Task: estimate the DFT-r2SCAN result for Ga₅N₄P [R3m].
Answer: mean atomic volume 12.9 Å^3/atom

Q: What does TM give for ScInAuAl [Pmmm]?
A: The mean atomic volume is 18.6 Å^3/atom.

Task: estimate the PET-OMAD-S (machine-learned potential) result for NaRhSe₂ [R-3m].
Answer: mean atomic volume 19.9 Å^3/atom

Q: What does DFT-HSE06 give for ditantalum pentoxide [Cmmm] (starting from the P2/m structure)?
A: The mean atomic volume is 13.7 Å^3/atom.
When Ta2O5 (Pmmm) is measured, the volume is 12.73 Å³/atom (diffraction).

Task: estimate the DFT-PBEsol result for YVSe₄ [I4₁/a].
Answer: mean atomic volume 24.2 Å^3/atom

Q: What does MACE-MPA-0 (machine-learned potential) give for Ga₂AlB₂N₅ [Cm]?
A: The mean atomic volume is 8.9 Å^3/atom.

Q: What does SevenNet-0 (machine-learned potential) give for gallium(III) arsenate [Cmmm]?
A: The mean atomic volume is 10.1 Å^3/atom.
Experimentally, GaAsO4 (P3121) has a volume of 13.61 Å³/atom (173 K, diffraction).

Q: What does EAM (force field) give for L10 NiPd [P4/mmm]?
A: The mean atomic volume is 13.1 Å^3/atom.

Task: estimate the optB88-vdW result for potassium metatantalate [R-3].
Answer: mean atomic volume 15.1 Å^3/atom
Experiment gives KTaO3 (Pm-3m) a volume of 12.69 Å³/atom (298 K, diffraction).

Task: estimate the HSE12s result for SrNiSi₃ [Fmm2].
Answer: mean atomic volume 16.8 Å^3/atom

Task: estimate the PET-OMat-S (machine-learned potential) result for TiAg [Pmma] (ε_biax = -1.2% in the (010) plane).
Answer: mean atomic volume 17.2 Å^3/atom
As measured, unstrained TiAg (P4/mmm) has a volume of 17.17 Å³/atom (diffraction).

Task: estimate the TM result for Zr₂NbAu [P4/mmm].
Answer: mean atomic volume 19.7 Å^3/atom